First-principles data

Task: estimate the DFT-r2SCAN result for F7HO2V4 (P1).
Answer: energy of formation -2.77 eV/atom

Task: estimate the optB88-vdW result for Nb2MoWSe8 (Pm) (remark: doubtful: it includes the strain energy of another functional's geometry).
Answer: energy of formation -0.74 eV/atom

Q: What does DFT-r2SCAN give for FNbO4Zr (C2/m) (remark: doubtful: two programs disagree under PBEsol)?
A: The energy of formation is -3.34 eV/atom.

Task: estimate the DFT-HSE06 result for C2PSiZr4 (P-6m2) (remark: doubtful: it includes the strain energy of another functional's geometry).
Answer: energy of formation -1.07 eV/atom

Task: estimate the r2SCAN+rVV10 result for Al2Cu4Ni (R3m).
Answer: energy of formation -0.07 eV/atom

Q: What does PET-OMAD-S (machine-learned potential) give for Ag2Au5Pd2 (C2/m)?
A: The energy of formation is -0.08 eV/atom.

Task: estimate the r2SCAN+D4 result for SeTeZn2 (Cm) (remark: doubtful: it includes the strain energy of another functional's geometry).
Answer: energy of formation -0.67 eV/atom

Task: estimate the PET-OMat-S+D3(BJ) (machine-learned potential) result for BiIn3S6 (P21/m).
Answer: energy of formation -0.62 eV/atom

Q: What does DFT-HSE06 give for Ag2Al2STe3 (C2)?
A: The energy of formation is -0.57 eV/atom.

Task: estimate the PET-MAD-S 1.6 (machine-learned potential) result for Ti5Ru3 (P4/mmm).
Answer: energy of formation -0.67 eV/atom

Q: What does optB86b-vdW give for LaNiSiN (P4/nmm) (remark: doubtful: it includes the strain energy of another functional's geometry)?
A: The energy of formation is -1.20 eV/atom.

Task: estimate the PBEsol+D3(BJ) result for arsenic selenide (As2Se3) (C2/m) (remark: doubtful: it includes the strain energy of another functional's geometry).
Answer: energy of formation -0.05 eV/atom
Experiment gives As2Se3 (P21/c) a formation enthalpy of -0.1785 eV/atom (powder, 298.15 K, fluorine combustion calorimetry).

Q: What does DFT (LDA) give for Ge2RhYZn (I-4m2)?
A: The energy of formation is -0.71 eV/atom.

Task: estimate the MS1 result for K2Ni4SeTe3 (Amm2) (remark: doubtful: it includes the strain energy of another functional's geometry).
Answer: energy of formation -0.42 eV/atom

Q: What does DFT-HSE06 give for As4BiSb3Sc4Y4 (R3m)?
A: The energy of formation is -1.43 eV/atom.

Task: estimate the DFT-PBEsol result for Au5Mg2Pd5 (C2/m).
Answer: energy of formation -0.39 eV/atom

Task: estimate the optPBE-vdW result for Ga6Al2P5Sb3 (R3m).
Answer: energy of formation -0.28 eV/atom

Q: What does vdW-DF2 give for Zr4Ni3PdBi4 (Fmm2) (remark: doubtful: it includes the strain energy of another functional's geometry)?
A: The energy of formation is -0.28 eV/atom.

Task: estimate the PET-MAD-S 1.6 (machine-learned potential) result for Ag7Al3 (Pmm2).
Answer: energy of formation 0.00 eV/atom

Q: What does MACE-MPA-0 (machine-learned potential) give for Bi6ClIO8 (I4/mmm)?
A: The energy of formation is -1.37 eV/atom.

Task: estimate the DFT-r2SCAN result for LiSbS (P21/m).
Answer: energy of formation -0.85 eV/atom

Q: What does PET-MAD-S 1.6 (machine-learned potential) give for LiNaTe2Zn (P3m1)?
A: The energy of formation is -0.94 eV/atom.

Task: estimate the DFT (LDA) result for Pt4SSe4Te3 (Pm) (remark: doubtful: it includes the strain energy of another functional's geometry).
Answer: energy of formation -0.30 eV/atom

Task: estimate the DFT-PBEsol result for SrLaAgIn (F-43m).
Answer: energy of formation -0.34 eV/atom

Task: estimate the DFT-PBEsol result for La4MgRu (F-43m).
Answer: energy of formation -0.19 eV/atom

Q: What does DFT (LDA) give for Al5CoCu4 (C2/m) (remark: doubtful: it includes the strain energy of another functional's geometry)?
A: The energy of formation is -0.29 eV/atom.

Task: estimate the DFT-r2SCAN result for AuBi2Sn (Pmmn).
Answer: energy of formation 0.04 eV/atom

Q: What does r2SCAN+rVV10 give for Au5Cr3 (Cmmm) (remark: not the ground state)?
A: The energy of formation is 0.02 eV/atom.

Q: What does DFT-HSE06 give for GeTiY (I4/mmm) (remark: doubtful: it includes the strain energy of another functional's geometry)?
A: The energy of formation is -0.85 eV/atom.

Q: What does DFT-PBEsol give for CoPt2 (Cmcm)?
A: The energy of formation is -0.07 eV/atom.

Task: estimate the AM05 result for Ag2MgSe4Si (I-42m) (remark: doubtful: it includes the strain energy of another functional's geometry).
Answer: energy of formation -0.47 eV/atom

Q: What does DFT-HSE06 give for a 2D sheet of Mo3Se8Ta (Pm) (1L) (remark: doubtful: it includes the strain energy of another functional's geometry)?
A: The energy of formation is -0.78 eV/atom.